Computed values

| Crystal | Symmetry | System | lab value | Functional | Remark | Calculated band gap [eV] |
|---|---|---|---|---|---|---|
| C6CrSi4Zr | Pmm2 | -3% strain along [001], no Poisson relaxation | - | DFT (r2SCAN) | - | 0.00 |
| TiTaSTe3 | P3m1 | - | - | OFR2 | - | 0.00 |
| YRu | R-3m | - | - | DFT (r2SCAN) | - | 0.00 |
| P2S6SbTl | P2_1 | - | band gap = 2.34 eV (powder, diffuse reflectance) | hybrid DFT (HSE06) | - | 3.03 |
| AlCrF6 | Fm-3m | lattice parameters set to MoAlF6 values | - | Hartree-Fock | - | 18.52 |
| Au2BiSr2 | P4/mbm | - | - | HSEsol | - | 0.00 |
| Sc3Cu2Si4 | C2/m | - | - | MVS | - | 0.00 |
| CdSSnTe | P1 | - | - | DFT (PBEsol) | - | 0.00 |
| BaN6 (barium azide) | P2_1/m | - | - | PBEsol+D3 | - | 3.65 |
| C5N4 | R3c | +2% biaxial strain in the (11-20) plane | - | PBEsol+D3(BJ) | - | 6.01 |
| ZrTa6C7 | C2/m | +1% biaxial strain in the (001) plane | - | DFT (r2SCAN) | - | 0.00 |
| AlAs4Ga5P2 | Pmm2 | [010]–[001] shear strain: +3.6% | - | HSE06@PBE | - | 1.67 |
| CSe2 | P42/mnm | at 6 GPa | - | HSEsol | - | 1.44 |
| RbCd2Zn2As3 | P-4m2 | - | - | PBE0 | - | 1.56 |
| Bi10Te3 | R-3m | - | - | rev-vdW-DF2 | - | 0.00 |
| AgCNO | P2_1/m | at a pressure of 1.5 GPa | - | GW (G0W0@PBE) | - | 4.86 |
| CaCoO8S2 | C2/m | - | - | r2SCANh | - | 3.71 |
| 4H-zinc sulfide | P6_3mc | - | band gap = 3.85 eV (4H) | hybrid DFT (HSE06) | - | 3.41 |
| AgBiSiSe4 | C2 | C2 order | - | hybrid DFT (HSE06) | doubtful: the cells may differ in a second way, such as a distortion that only some of them made, so their differences needn't come from the stated change | 1.75 |
| Ba2Al3InO8 | P3 | - | - | OFR2 | - | 2.90 |
| N4ScTi3 | P6_3/mmc | - | - | DFT-LDA | - | 0.00 |
| Al4SiC4 | P63mc | at 3 GPa | Al4SiC4 (hexagonal wurtzite-type Al4SiC4, P63mc) at ambient pressure: band gap = 2.5 eV (phase modulated spectroscopic ellipsometry) | GLLB-SC | - | 2.37 |
| ordered Si0.5Ge0.5S2 | P222_1 | - | - | DFT (r2SCAN) | - | 3.11 |
| Sn2Te3 | R-3m | lattice parameters set to Pt2Te3 values | - | hybrid DFT (HSE06) | - | 0.00 |
| HfLa2MgO6 | R-3 | - | - | hybrid DFT (HSE06) | - | 6.38 |
| C6Br4O6Ru2 | C2/m | +3.6% shear strain between [100] and [010] | - | r2SCAN+rVV10 | - | 2.57 |
| AlKTe2 | P4_2/m | ε_biax = -3% in the (001) plane | - | hybrid DFT (HSE06) | - | 2.62 |
| NiSn | Pm-3m | - | - | DFT-LDA | - | 0.00 |
| Ta3O8 | Pmma | - | - | hybrid DFT (HSE06) | - | 0.00 |
| GeS4Sr2 | P2_1/m | - | - | B3LYP | - | 3.87 |
| ordered Ba0.5Sr0.5ZnCl4 | I-4 | - | - | DFT-LDA | - | 4.15 |
| HfTi2SnS8 | P3m1 | at 1 GPa | - | DFT-LDA | - | 0.28 |